Simulation summary

DFT-r2SCAN predicts that ordered KCl0.75Br0.25 in R-3m, #166 has a hole effective mass (harmonic mean over directions) of 2.291 m_e, a G_H of 9.94 GPa, a VRH Young's modulus of 25.24 GPa, a single-crystal elastic constant C11 of 30.85 GPa and a single-crystal elastic constant C12 of 9.85 GPa.
In experiments on SiC (3C (zinc blende), F-43m) at ambient pressure, the highest zone-centre phonon is 797.5 cm⁻¹ (292 K, FTIR reflectance). DFT-PBE gives 4H-SiC in P63mc (at 9 GPa) (remark: without LO-TO splitting) a top zone-centre optical mode of 933 cm-1.
PBE+D3(BJ) gives CsRbSnI6 in F-43m, #216 an incompressibility of 13 GPa.
When unstrained RbBr (Fm-3m) is measured, the volume is 40.65 Å³/atom (diffraction). PBE+D3(BJ) predicts that rock-salt RbBr in Fm-3m (+1% biaxial strain in the (001) plane) has a cell volume per atom of 41.8 Å³ per atom.
DFT-PBE predicts that a sheet of BiSb3S6 has a heat of formation of -0.26 eV/atom.
optB88-vdW gives ordered Mg0.5Zn0.5Te in P4/mmm, #123 a cell volume per atom of 25.4 Å³ per atom.
DFT (LDA) gives NbRe2 in I4/mmm a density of states within about 0.2 eV of the Fermi energy of 0.811 states/eV per atom.
revPBE predicts that Ba2TiNbTe6 in P-3m1, #164 (remark: doubtful: it includes the strain energy of another functional's geometry) has a heat of formation of -0.94 eV/atom.
In the lab, FePS3 (C2/m) shows an ordered moment of 4.52 μB (monoclinic layered, single crystal, for Fe, 2 K, single-crystal neutron diffraction). DFT-PBE gives FePS3 in C2/m, #12 (remark: not the ground state) a maximum site-projected spin moment of 3.087 μB.
As measured, AlN (P63mc) has a volume of 10.43 Å³/atom (diffraction). WC gives 2H-AlN a cell volume per atom of 10.5 Å³ per atom.
DFT-PBE gives a 2D sheet of WTe2 (uniaxial strain ε_yy = -1.6%, y in-plane and ⊥ shortest lattice vector) an E_vac − E_VBM of 4.68 eV.
PW91 gives MgZnSn2O6 in R3, #146 (remark: doubtful: it includes the strain energy of another functional's geometry) a heat of formation of -1.89 eV/atom.
Experimentally, unstrained FeP (Pnma) has an ordered moment of 0.37 μB (for Fe, 4.2 K, Fe II site). DFT-PBE predicts that MnP-type FeP ((010) biaxial strain, ε = -2%) has a maximum site-projected spin moment of 0.622 μB and a mean in-plane normal stress in the tension-positive convention of -8.450 GPa.
AM05 gives PbZrO2Se in P4mm, #99 (remark: doubtful) a hole effective mass (harmonic mean over directions) of 0.626 m_e.
DFT-PBE predicts that TaCrN2 in Imm2, #44 has a density of states within about 0.2 eV of the Fermi energy of 0.564 states/eV per atom and a mean Fermi velocity ⟨v_F⟩ of 2.607 10⁵ m/s.
When Ge0.25Si0.75 (diamond-type random alloy, Fd-3m) is measured, the highest zone-centre phonon is 502 cm⁻¹ (film, 300 K, Raman scattering). PET-OMAD-S (machine-learned potential) gives ordered Ge0.25Si0.75 in P2/m, #10 (-1% axial strain in the [100] direction) (remark: without LO-TO splitting) a top zone-centre optical mode of 490 cm-1.
DFT-PBEsol predicts that ordered Cd0.5Zn0.5O in P3m1, #156 ((0001) biaxial strain, ε = -1%) has a length of lattice vector a of 3.351 Å, a unit-cell edge length c of 17.04 Å, a crystal density of 6.306 g/cc, a mean nearest-neighbour (NN) spacing of 2.044 Å, a d_min(Cd–first shell) of 2.158 Å and a longest Cd bond length in the first coordination shell of 2.197 Å.
Experimentally, GaAs (F-43m) has a bulk modulus of 75.5 GPa (zincblende, 300 K). GFN1-xTB (tight binding) predicts that zinc-blende GaAs in F-43m has an incompressibility of 56 GPa.
PET-MAD-S 1.6 (machine-learned potential) predicts that ordered Cd0.5Zn0.5Se in P3m1, #156 ((0001) biaxial strain, ε = +0.5%) has an energy difference ΔE with respect to the unstrained lattice of 0.350 meV per atom and a mean in-plane normal stress in the tension-positive convention of 0.445 GPa.
GLLB-SC gives zinc-blende Si0.5Ge0.5 (+1.5% equibiaxial strain in (001), other strain components zero) a hole effective mass (harmonic mean over directions) of 0.132 m_e.
DFT-PBEsol predicts that FeNiP in Pm, #6 (+2% equibiaxial strain in (010), other strain components zero) has a calculated band gap E_g of 0.00 eV.
DFT-PBE gives Hf5ZrN6 in P-6m2, #187 ((11-20) biaxial strain, ε = -2.4%) a cell volume per atom of 11.3 Å³ per atom.
DFT-PBEsol gives Ag5CdSn2 in Pmm2, #25 a heat of formation of -0.04 eV/atom.
PET-OMat-S (machine-learned potential) predicts that BaCaZr2O6 in Imm2, #44 (-2.25% axial strain in the [100] direction) has a cell volume per atom of 14.1 Å³ per atom.
DFT-PBEsol predicts that RbSbP2 in Fd-3m has a min. optical phonon freq. at Γ (imag. as negative) of -142.3 cm-1.
HSEsol predicts that SrMgHfTiO6 in F-43m, #216 has a calculated band gap E_g of 3.00 eV.
DFT (LDA) predicts that PbZnSSe in P4/mmm, #123 has a density of states within about 0.2 eV of the Fermi energy of 0.202 states/eV per atom and a mean Fermi velocity ⟨v_F⟩ of 7.671 10⁵ m/s.
In the lab, BN (F-43m) shows a volume of 5.91 Å³/atom (diffraction). rev-vdW-DF2 gives w-BN in P63mc a cell volume per atom of 5.9 Å³ per atom.
PET-OMat-S (machine-learned potential) predicts that Ca3Ag3PSb2 in P-6, #174 (with the lattice vectors of Ca3Ag3PAs2) has a single-crystal elastic constant C44 of 49.80 GPa, a ν_H of 0.300, a longitudinal sound velocity v_l (polycrystalline) of 4.701 km/s, an isotropic aggregate V_S of 2.511 km/s and a θ_D^el of 301.1 K.
WC gives VF3 in R-3c, #167 a maximum site-projected spin moment of 1.858 μB.
r²SCAN+D3(BJ) predicts that InGaAlAs3 in P3m1 has a calculated band gap E_g of 0.45 eV.
SevenNet-0 (machine-learned potential) predicts that LaBiFe2O6 in R3, #146 (+2% equibiaxial strain in (0001), other strain components zero) has an energy difference ΔE with respect to the unstrained lattice of 9.527 meV per atom and a mean in-plane normal stress in the tension-positive convention of 5.926 GPa.